{"formula": "lithium palladium hydride (Li₂PdH₄)", "sg": "I4/mmm", "xc": "LDA", "theoretical energy band gap [eV]": 1.0}
{"formula": "lithium copper oxide (Li₂CuO₂)", "sg": "C2/c", "case": "under uniaxial strain of -1.5% in the [100] direction, other dimensions fixed", "xc": "SCAN", "theoretical energy band gap [eV]": 0.0}
{"formula": "HfSnTe₃S", "sg": "Pm", "xc": "PBE+D3(BJ)", "theoretical energy band gap [eV]": 0.0}
{"formula": "hafnium zirconium chromium nitride (HfZrCrN₃)", "sg": "P3m1", "xc": "r2SCAN", "theoretical energy band gap [eV]": 0.0}
{"formula": "lead tin oxide (PbSnO₃)", "sg": "Pm3̄m", "case": "keeping the PbTiO₃ lattice", "expt.": "unstrained PbSnO3 (Fd-3m): band gap 2.8 eV (powder, UV-vis diffuse reflectance)", "xc": "GW (G0W0 from PBE)", "theoretical energy band gap [eV]": 4.0}
{"formula": "SnPt₂S₂Te₃Se", "case": "isolated sheet, uniaxially strained by -2.4% along a shortest lattice vector", "xc": "r2SCAN", "theoretical energy band gap [eV]": 1.2}
{"formula": "tausonite (SrTiO₃)", "case": "under uniaxial strain of -1.5% in the [001] direction, other dimensions fixed", "expt.": "unstrained SrTiO3 (cubic perovskite, Pm-3m): band gap 3.2 eV", "xc": "PBEsol", "theoretical energy band gap [eV]": 1.8}
{"formula": "Ga3As2Bi", "sg": "I-4m2", "xc": "PBE0", "remark": "doubtful: the run may have ended in a false, metastable or unconverged electronic or spin state", "theoretical energy band gap [eV]": 0.0}